DFT results

| Formula | Space group | Case | Theory | Remark | Result | experiment |
|---|---|---|---|---|---|---|
| orthorhombic BaPbO3 | - | - | DFT (PBEsol) | - | calculated width of the largest electronic gap close to EF 0.272 eV; calculated highest occupied to lowest unoccupied eigenvalue gap 0.272 eV | - |
| monoclinic YSc4AlN6 | Pm, No. 6 | Sn dopant on a Sc site (SnSc) (site 4 of 4), 1 out of 16 | HSE06 hybrid DFT | - | calculated width of the largest electronic gap close to EF 1.361 eV; calculated highest occupied to lowest unoccupied eigenvalue gap 0.000 eV | - |
| tetragonal CdHgZn2Te4 | P-4m2, No. 115 | - | HSE06 hybrid DFT | - | calculated width of the largest electronic gap close to EF 1.304 eV; calculated highest occupied to lowest unoccupied eigenvalue gap 1.304 eV | - |
| trigonal Hf2TiS2Se4 | P3m1, No. 156 | - | HSE06+D3(BJ) | - | calculated width of the largest electronic gap close to EF 0.496 eV; calculated highest occupied to lowest unoccupied eigenvalue gap 0.496 eV | - |
| zincblende GaN | F-43m, No. 216 | W dopant on a Ga site (WGa), 1 out of 16 | HSE06 hybrid DFT | doubtful: the moment doesn't fit the electron count, so bands are partly filled on this k-mesh | calculated width of the largest electronic gap close to EF 2.099 eV; calculated highest occupied to lowest unoccupied eigenvalue gap 0.000 eV; net spin magnetization integrated over the cell 2 Bohr magnetons; maximum local spin moment 1.039 Bohr magnetons | undoped GaN (cubic, F-43m): band gap 3.23 eV (300 K) |
| wolframite-type MgMoO4 | P2/c, No. 13 | - | LDA+U | - | calculated width of the largest electronic gap close to EF 2.877 eV; calculated highest occupied to lowest unoccupied eigenvalue gap 2.877 eV | MgMoO4 (C2/m): optical gap 4.97 eV (the energy at which the edge's Urbach tails converge, from 100 to 500 K, by optical absorption, on a single crystal) |
| tetragonal Mg2CdZnTe4 | I-42m, No. 121 | - | HSE06 hybrid DFT | - | calculated width of the largest electronic gap close to EF 2.432 eV; calculated highest occupied to lowest unoccupied eigenvalue gap 2.432 eV | - |
| orthorhombic CsKZnSn | Amm2, No. 38 | neutral missing Cs atom (VCs), cell size N_atoms = 32 | HSE06 hybrid DFT | - | calculated width of the largest electronic gap close to EF 0.475 eV; net spin magnetization integrated over the cell 1 Bohr magnetons; maximum local spin moment 0.123 Bohr magnetons | - |
| 1T-TiS2 | P-3m1 | Ba substituting for Ti, 25% Ba | HISS | - | calculated width of the largest electronic gap close to EF 0.744 eV; calculated highest occupied to lowest unoccupied eigenvalue gap 0.744 eV | TiS2 (P-3m1): band gap 0.3 eV (give or take 0.1, an indirect gap, at an unstated temperature, by angle-resolved photoemission, on a nearly stoichiometric sample) |
| InGa2AlP4 | I-4 | Se substituting for P, 1 in 16 | SOGGA | - | calculated width of the largest electronic gap close to EF 1.254 eV; calculated highest occupied to lowest unoccupied eigenvalue gap 0.000 eV | - |
| tetragonal Cu2InAlS4 | I-42m, No. 121 | Zn dopant on a Cu site (ZnCu), 1 out of 8 | DFT (PBEsol) | - | calculated width of the largest electronic gap close to EF 0.432 eV; calculated highest occupied to lowest unoccupied eigenvalue gap 0.000 eV | - |
| rhombohedral perovskite LaGaO3 | - | - | DFT (PBEsol) | - | calculated width of the largest electronic gap close to EF 3.689 eV; calculated highest occupied to lowest unoccupied eigenvalue gap 3.689 eV | LaGaO3 (orthorhombic perovskite, Pnma): band gap 4.4 eV |